First-principles data

CsMgAuSe2 in Cmme
functional: DFT-r2SCAN
low-frequency dielectric constant: 8.9

CdGa2SnAs4 in I-42m
functional: EV93
conduction-band effective mass: 0.03 m_0

HfThCl8 in I-4m2, no. 119, +1.5% isotropic strain within the (110) plane
functional: r2SCAN+D3(BJ)-ATM
remark: without LO-TO splitting
highest phonon wavenumber at q = 0 (without LO–TO splitting): 350 cm⁻¹

ScCuPb in F-43m, no. 216, in the ScAuPb lattice
functional: WC
density of states N(E) averaged over approximately E_F ± 0.2 eV: 0.203 states/eV per atom
mean magnitude of the group velocity on the Fermi surface: 3.748 10⁵ m/s

CaAl2Se4 in I-4, no. 82
functional: DFT (LDA)
calculated energy band gap: 2.83 eV

CaB2HfO6 in R-3c, no. 167, -3.6% biaxial (0001) strain at constant perpendicular cell length
functional: r2SCAN+SOC
energy relative to the unstrained structure: 33.88 meV per atom
mean biaxial stress (tension positive): -14.45 GPa

3R-NbSe2 in R3m
functional: optB88-vdW
density of states N(E) averaged over approximately E_F ± 0.2 eV: 1.001 states/eV per atom
mean magnitude of the group velocity on the Fermi surface: 2.176 10⁵ m/s

In2Al4Se3S3 in Cm, no. 8
functional: PET-OMat-S+D3(BJ) (machine-learned potential)
K_0: 23 GPa

CsHS in P2_1/m, no. 11
functional: PET-OMat-S+D3(BJ) (machine-learned potential)
V/N: 30.0 Å3/atom

V2PtS4Se2 in P3m1, no. 156
functional: DFT (LDA)
remark: doubtful: it includes the strain energy of another functional's geometry
ΔH_f: -0.70 eV per atom

NiAs-type NbS in P6_3/mmc, no. 194, +3% isotropic strain within the (10-10) plane
functional: DFT-PBEsol
remark: without LO-TO splitting
highest phonon wavenumber at q = 0 (without LO–TO splitting): 367 cm⁻¹

ordered Cd0.4Zn0.6Se0.6Te0.4 in R3m, no. 160, +1% isotropic strain within the (11-20) plane
functional: DFT-r2SCAN
remark: without LO-TO splitting
highest phonon wavenumber at q = 0 (without LO–TO splitting): 226 cm⁻¹

Hf4InAl in P-6m2
functional: DFT (LDA)
remark: without LO-TO splitting
highest phonon wavenumber at q = 0 (without LO–TO splitting): 286 cm⁻¹

D019 Fe3Sn in P6_3/mmc, no. 194
functional: DFT-PBEsol
V/N: 13.2 Å3/atom
measured: volume 13.98 Å³/atom (diffraction)

BaCoNiP2 in I-4m2, no. 119
functional: SevenNet-l3i5 (machine-learned potential)
single-crystal elastic constant C44: 29.97 GPa
isotropic Poisson ratio (VRH): 0.311
longitudinal wave velocity of the polycrystalline aggregate: 4.490 km/s
polycrystalline transverse sound velocity: 2.351 km/s
Debye temperature from elastic constants: 297.0 K

ordered BaMg0.5Zn0.5Ge in P-4m2, no. 115
functional: SG4
density of states N(E) averaged over approximately E_F ± 0.4 eV: 0.200 states/eV per atom
maximum zone-centre phonon frequency ω_max of the modelled cell: 268.6 cm⁻¹
energy relative to the composition-weighted average of BaMgGe and BaZnGe in their P4/nmm forms: 10.17 meV per atom